Calculated properties

Q: What does DFT (PBE) give for Sc2AlN3 [I4/mmm]?
A: The mean atomic volume is 11 Å^3/atom.

Task: estimate the PET-OMat-S (machine-learned potential) result for Ti₂MoSi₆ [C222, no. 21].
Answer: mean atomic volume 14 Å^3/atom

When In2O3 (R-3c) is measured, the volume is 12.61 Å³/atom (diffraction).
Task: estimate the PBEsol+D3(BJ) result for corundum-type indium oxide [R3̄c, no. 167].
Answer: mean atomic volume 13 Å^3/atom

Measurements on Na3Sb (P63/mmc) find a volume of 29.48 Å³/atom (diffraction).
Task: estimate the MACE-MPA-0 (machine-learned potential) result for Na3As-type sodium antimonide.
Answer: mean atomic volume 29 Å^3/atom

Task: estimate the PET-OMAD-S (machine-learned potential) result for Pd₆BiSb₃Se₄ [Cm, no. 8].
Answer: mean atomic volume 20 Å^3/atom

Task: estimate the DFT (PBE) result for Fe₂Co₃PtNi₂ [R3m, no. 160].
Answer: mean atomic volume 12 Å^3/atom

Q: What does PET-OMat-S+D3(BJ) (machine-learned potential) give for Bi₃SbTe₆ [Pm, no. 6]?
A: The mean atomic volume is 33 Å^3/atom.

Task: estimate the DFT (PBEsol) result for Au₂S₃ (gold(III) sulfide) [Fdd2, no. 43].
Answer: mean atomic volume 20 Å^3/atom